Computed values

lithium nickel dioxide [P2_1/c] / harmonic phonons (r2SCAN+U, with PBEsol+U's Born charges) / lowest optical phonon at Γ (negative if imaginary) by r2SCAN+U 169 cm⁻¹ / highest phonon at Γ without the LO shift by r2SCAN+U 599 cm⁻¹ / lowest phonon among the waves that double the cell (negative if imaginary) by r2SCAN+U 87 cm⁻¹ / most imaginary phonon (negative, or 0 if there is none) by r2SCAN+U 0 cm⁻¹ / top of the phonon spectrum by r2SCAN+U 650 cm⁻¹ / mean phonon frequency by r2SCAN+U 385 cm⁻¹; vs expt.: LiNiO2 (R-3m): highest zone-centre phonon 545 cm⁻¹ (powder, Raman scattering)
Li4Ni3Ti2O9 [C2/m] / harmonic phonons (r2SCAN+U, with PBEsol+U's Born charges) / lowest optical phonon at Γ (negative if imaginary) by r2SCAN+U 142 cm⁻¹ / highest phonon at Γ without the LO shift by r2SCAN+U 696 cm⁻¹ / lowest phonon among the waves that double the cell (negative if imaginary) by r2SCAN+U 82 cm⁻¹ / most imaginary phonon (negative, or 0 if there is none) by r2SCAN+U 0 cm⁻¹ / top of the phonon spectrum by r2SCAN+U 763 cm⁻¹ / mean phonon frequency by r2SCAN+U 370 cm⁻¹
nickel(III) fluoride [R-3] / harmonic phonons (r2SCAN+U, with PBE+U's Born charges) / lowest optical phonon at Γ (negative if imaginary) by r2SCAN+U 168 cm⁻¹ / highest phonon at Γ without the LO shift by r2SCAN+U 621 cm⁻¹ / lowest phonon among the waves that double the cell (negative if imaginary) by r2SCAN+U 100 cm⁻¹ / most imaginary phonon (negative, or 0 if there is none) by r2SCAN+U 0 cm⁻¹ / top of the phonon spectrum by r2SCAN+U 669 cm⁻¹ / mean phonon frequency by r2SCAN+U 336 cm⁻¹
Li5Cu3Co2O10 [C2/m] / harmonic phonons (r2SCAN+U, with PBEsol+U's Born charges) / lowest optical phonon at Γ (negative if imaginary) by r2SCAN+U 108 cm⁻¹ / highest phonon at Γ without the LO shift by r2SCAN+U 630 cm⁻¹ / lowest phonon among the waves that double the cell (negative if imaginary) by r2SCAN+U 54 cm⁻¹ / most imaginary phonon (negative, or 0 if there is none) by r2SCAN+U 0 cm⁻¹ / top of the phonon spectrum by r2SCAN+U 632 cm⁻¹ / mean phonon frequency by r2SCAN+U 389 cm⁻¹
BeNiF6 [R-3] / r2SCAN+U, harmonic / lowest optical phonon at Γ (negative if imaginary) by r2SCAN+U 170 cm⁻¹ / highest phonon at Γ without the LO shift by r2SCAN+U 644 cm⁻¹ / lowest phonon among the waves that double the cell (negative if imaginary) by r2SCAN+U 125 cm⁻¹ / most imaginary phonon (negative, or 0 if there is none) by r2SCAN+U 0 cm⁻¹ / top of the phonon spectrum by r2SCAN+U 713 cm⁻¹ / mean phonon frequency by r2SCAN+U 361 cm⁻¹
alpha-NaVO2 / harmonic phonons (r2SCAN+U, with PBEsol+U's Born charges) / lowest optical phonon at Γ (negative if imaginary) by r2SCAN+U 192 cm⁻¹ / highest phonon at Γ without the LO shift by r2SCAN+U 570 cm⁻¹ / lowest phonon among the waves that double the cell (negative if imaginary) by r2SCAN+U 94 cm⁻¹ / most imaginary phonon (negative, or 0 if there is none) by r2SCAN+U 0 cm⁻¹ / top of the phonon spectrum by r2SCAN+U 679 cm⁻¹ / mean phonon frequency by r2SCAN+U 345 cm⁻¹
Li3MoF6 [P2_1/c] / harmonic phonons (r2SCAN+U, with PBEsol+U's Born charges) / lowest optical phonon at Γ (negative if imaginary) by r2SCAN+U 16 cm⁻¹ / highest phonon at Γ without the LO shift by r2SCAN+U 550 cm⁻¹ / lowest phonon among the waves that double the cell (negative if imaginary) by r2SCAN+U -4 cm⁻¹ / top of the phonon spectrum by r2SCAN+U 623 cm⁻¹
perovskite potassium trifluoronickelate / harmonic phonons (r2SCAN+U, with PBE+U's Born charges) / lowest optical phonon at Γ (negative if imaginary) by r2SCAN+U 139 cm⁻¹ / highest phonon at Γ without the LO shift by r2SCAN+U 446 cm⁻¹ / lowest phonon among the waves that double the cell (negative if imaginary) by r2SCAN+U 79 cm⁻¹ / most imaginary phonon (negative, or 0 if there is none) by r2SCAN+U 0 cm⁻¹ / top of the phonon spectrum by r2SCAN+U 542 cm⁻¹ / mean phonon frequency by r2SCAN+U 236 cm⁻¹; vs expt.: highest zone-centre phonon 446 cm⁻¹ (cubic perovskite, infrared-active stretching mode, infrared spectroscopy)
elpasolite K2NaFeF6 / harmonic phonons (r2SCAN+U, with PBE+U's Born charges) / lowest optical phonon at Γ (negative if imaginary) by r2SCAN+U -38 cm⁻¹ / highest phonon at Γ without the LO shift by r2SCAN+U 549 cm⁻¹ / lowest phonon among the waves that double the cell (negative if imaginary) by r2SCAN+U -32 cm⁻¹ / most imaginary phonon (negative, or 0 if there is none) by r2SCAN+U -38 cm⁻¹ / top of the phonon spectrum by r2SCAN+U 566 cm⁻¹
Li3Co5O10 [C2/m], element: Li / harmonic phonons (r2SCAN+U, with PBEsol+U's Born charges) / lowest optical phonon at Γ (negative if imaginary) by r2SCAN+U 165 cm⁻¹ / highest phonon at Γ without the LO shift by r2SCAN+U 655 cm⁻¹ / lowest phonon among the waves that double the cell (negative if imaginary) by r2SCAN+U 58 cm⁻¹ / most imaginary phonon (negative, or 0 if there is none) by r2SCAN+U 0 cm⁻¹ / top of the phonon spectrum by r2SCAN+U 695 cm⁻¹ / mean phonon frequency by r2SCAN+U 432 cm⁻¹
iron difluoride [Pbca] / harmonic phonons (r2SCAN+U, with PBEsol+U's Born charges) / lowest optical phonon at Γ (negative if imaginary) by r2SCAN+U 82 cm⁻¹ / highest phonon at Γ without the LO shift by r2SCAN+U 517 cm⁻¹ / lowest phonon among the waves that double the cell (negative if imaginary) by r2SCAN+U 45 cm⁻¹ / most imaginary phonon (negative, or 0 if there is none) by r2SCAN+U 0 cm⁻¹ / top of the phonon spectrum by r2SCAN+U 519 cm⁻¹ / mean phonon frequency by r2SCAN+U 256 cm⁻¹; vs expt.: FeF2 (P42/mnm): highest zone-centre phonon 496 cm⁻¹ (polarized Raman scattering at room temperature)
K2LiVF6 [Fm-3m] / harmonic phonons (r2SCAN+U, with PBE+U's Born charges) / lowest optical phonon at Γ (negative if imaginary) by r2SCAN+U 88 cm⁻¹ / highest phonon at Γ without the LO shift by r2SCAN+U 542 cm⁻¹ / lowest phonon among the waves that double the cell (negative if imaginary) by r2SCAN+U 75 cm⁻¹ / most imaginary phonon (negative, or 0 if there is none) by r2SCAN+U 0 cm⁻¹ / top of the phonon spectrum by r2SCAN+U 592 cm⁻¹ / mean phonon frequency by r2SCAN+U 249 cm⁻¹
Li2VO3 [C2/m] / harmonic phonons (r2SCAN+U, with PBEsol+U's Born charges) / lowest optical phonon at Γ (negative if imaginary) by r2SCAN+U 137 cm⁻¹ / highest phonon at Γ without the LO shift by r2SCAN+U 838 cm⁻¹ / lowest phonon among the waves that double the cell (negative if imaginary) by r2SCAN+U 77 cm⁻¹ / most imaginary phonon (negative, or 0 if there is none) by r2SCAN+U 0 cm⁻¹ / top of the phonon spectrum by r2SCAN+U 907 cm⁻¹ / mean phonon frequency by r2SCAN+U 398 cm⁻¹
MgVO2 [P4/mmm] / harmonic phonons (r2SCAN+U, with PBE+U's Born charges) / lowest optical phonon at Γ (negative if imaginary) by r2SCAN+U 242 cm⁻¹ / highest phonon at Γ without the LO shift by r2SCAN+U 510 cm⁻¹ / lowest phonon among the waves that double the cell (negative if imaginary) by r2SCAN+U 161 cm⁻¹ / most imaginary phonon (negative, or 0 if there is none) by r2SCAN+U 0 cm⁻¹ / top of the phonon spectrum by r2SCAN+U 678 cm⁻¹ / mean phonon frequency by r2SCAN+U 364 cm⁻¹
layered Li2MnO3 [C2/m] / harmonic phonons (r2SCAN+U, with PBEsol+U's Born charges) / lowest optical phonon at Γ (negative if imaginary) by r2SCAN+U 207 cm⁻¹ / highest phonon at Γ without the LO shift by r2SCAN+U 647 cm⁻¹ / lowest phonon among the waves that double the cell (negative if imaginary) by r2SCAN+U 97 cm⁻¹ / most imaginary phonon (negative, or 0 if there is none) by r2SCAN+U 0 cm⁻¹ / top of the phonon spectrum by r2SCAN+U 718 cm⁻¹ / mean phonon frequency by r2SCAN+U 418 cm⁻¹; vs expt.: highest zone-centre phonon 603 cm⁻¹ (monoclinic layered, powder, 300 K, micro-Raman)
Ni3MnO4 [Cmmm] / harmonic phonons (r2SCAN+U, with PBEsol+U's Born charges) / lowest optical phonon at Γ (negative if imaginary) by r2SCAN+U 168 cm⁻¹ / highest phonon at Γ without the LO shift by r2SCAN+U 546 cm⁻¹ / lowest phonon among the waves that double the cell (negative if imaginary) by r2SCAN+U 122 cm⁻¹ / most imaginary phonon (negative, or 0 if there is none) by r2SCAN+U 0 cm⁻¹ / top of the phonon spectrum by r2SCAN+U 560 cm⁻¹ / mean phonon frequency by r2SCAN+U 310 cm⁻¹